DFT results

SCAN run on NiAs-type chromium monoantimonide, spin-restricted finished: calculated band gap = 0.00 eV; vs measured: CrSb (P63/mmc): band gap 0 eV (a metal, no gap)
vdW-DF-C09 run on cadmium zinc selenide (CdZnSe₂) (#186), -1.5% (0001) biaxial strain finished: calculated band gap = 0.77 eV; vs measured: unstrained CdZnSe2 (alloy, F-43m): band gap 2.1 eV (experimental value quoted from Adachi's 2009 compilation)
WC run on lanthanum yttrium aluminum oxide (LaYAl₂O₆) (#121) finished: calculated band gap = 3.61 eV
DFT-PBEsol run on ditantalum pentoxide (Ta₂O₅) (#59), +0.5% (001) biaxial strain finished: calculated band gap = 2.04 eV; vs measured: Ta2O5 (phase not stated): band gap 4.0 eV (n-type)